DFT results

Ga4Al2As3P3 (space group C2) / HSE06 / calculated electronic band gap: 2.05 eV
V4WRu (1 0 0) (space group Cmmm), 10.5 Å film / MACE-MPA-0 (machine-learned potential) / E_surf: 2.58 J m-2
ordered Si3.5Ge1.5C2 (space group R3) / vdW-DF (remark: doubtful: it includes the strain energy of another functional's geometry) / enthalpy of formation: 0.21 eV atom⁻¹
Ti4Mo4C3N5 (space group P3m1) / PBEsol / enthalpy of formation: -0.84 eV atom⁻¹
CoNi2 (0 0 1) (space group I4_1/amd), 15.5 Å film / BEEF-vdW / electronic DOS in a window of about ±0.2 eV centered on the Fermi energy: 1.354 states/eV per atom / spin polarization P close to the Fermi level: -75.35 % / highest spin magnetic moment among all atomic sites: 1.977 μB
Ca5ZnO6 (space group C2/m), (010) surface, 14.9 Å film / rigid-ion Morse (force field) / E_surf: 1.43 J m-2
Ni2AuIn2 (space group P4/mbm), (100) surface, 10.3 Å film / vdW-DF3-opt2 / electronic DOS in a window of about ±0.2 eV centered on the Fermi energy: 0.576 states/eV per atom
ordered Ge0.875Si0.125 (space group Pm), neutral antisite Si on the Ge sublattice (site 6 of 7), 32-atom cell / SG4 / calculated electronic gap between occupied and empty levels: 0.000 eV
LaAu2AgAl2 (space group P-3m1), neutral Au-on-Al antisite, 24-atom cell / r²SCAN / electronic DOS in a window of about ±0.4 eV centered on the Fermi energy: 0.442 states/eV per atom
Fe6SiGe2 (space group P-62m) / TASK / calculated electronic band gap: 0.00 eV
ZrPd5Ag2 (1 0 0) (space group I4/mmm), 6.0 Å film / HSE06 / electron work function: 4.46 eV
Y3ScO6 (space group R-3), vanadium on the Y site, 1 in 12 / HISS / calculated largest gap near E_F: 5.061 eV / calculated electronic gap between occupied and empty levels: 5.061 eV / total spin magnetic moment of the cell: 2 μB / highest spin magnetic moment among all atomic sites: 1.700 μB
Fe3Al2Si3 (space group P-1) / HSE06 / calculated largest gap near E_F: 0.997 eV / calculated electronic gap between occupied and empty levels: 0.997 eV; vs measured: band gap 0.18 eV (polycrystal, Arrhenius plot of resistivity)
Ga2B4As3Sb3 (space group P3m1), neutral antisite As on the B sublattice (site 2 of 4), 36-atom cell / PBEsol / calculated electronic gap between occupied and empty levels: 0.000 eV
Sr2Al7Si (space group P-4m2) / HSE12s / electronic DOS in a window of about ±0.4 eV centered on the Fermi energy: 0.250 states/eV per atom
Ba2Cu4SnGe3 (space group P-4m2), neutral Cu-on-Ge antisite (4-fold site), 30-atom cell / r2SCAN+SOC / electronic DOS in a window of about ±0.4 eV centered on the Fermi energy: 0.474 states/eV per atom
BeZnS2 (space group I-42d), neutral Be vacancy, 32-atom cell / HSE06 (remark: doubtful: a hybrid seldom loses a moment, so this one has probably kept a false state from its start) / calculated largest gap near E_F: 3.821 eV / calculated electronic gap between occupied and empty levels: 0.000 eV / total spin magnetic moment of the cell: 0.000 μB / highest spin magnetic moment among all atomic sites: 0.000 μB
Pb3GeSi4C4Sn4 (space group C2) / r²SCAN / average distance between Ge and its 4 nearest neighbours: 2.605 Å / average distance between Pb and its 4 nearest neighbours: 2.749 Å
Mg8Rh2Au (space group C2/m), (001) surface, 18.5 Å film / PBEsol / electron work function: 3.63 eV
HfTaFe4 (space group P-3m1), neutral Fe vacancy (site 2 of 3), 36-atom cell / PBEsol / electronic DOS in a window of about ±0.4 eV centered on the Fermi energy: 1.129 states/eV per atom / spin polarization P close to the Fermi level: -10.01 % / total spin magnetic moment of the cell: 26.52 μB / highest spin magnetic moment among all atomic sites: 1.559 μB
AgCuAl2Te4 (space group I-42m) / PBEsol / calculated electronic band gap: 0.59 eV
Ba2TiMnSe6, (10-10)-oriented film, about 12 Å thick, with S for the outermost Se / r²SCAN / electron work function: 4.07 eV
RbTl2F7 (space group Cmmm), (100) surface, 6.9 Å film / PET-MAD-S 1.6 (machine-learned potential) / E_surf: 0.36 J m-2
Ta2WMoSe8 (space group P1), Sb substituting for Se (site 7 of 8), 1 in 16 / r2SCAN+rVV10 / length of lattice vector a: 3.357 Å / b: 5.843 Å / lattice constant c: 13.63 Å / average distance from the dopant site to its 3 nearest neighbors: 2.844 Å / per-atom volume change ΔV/V_0: 0.756 %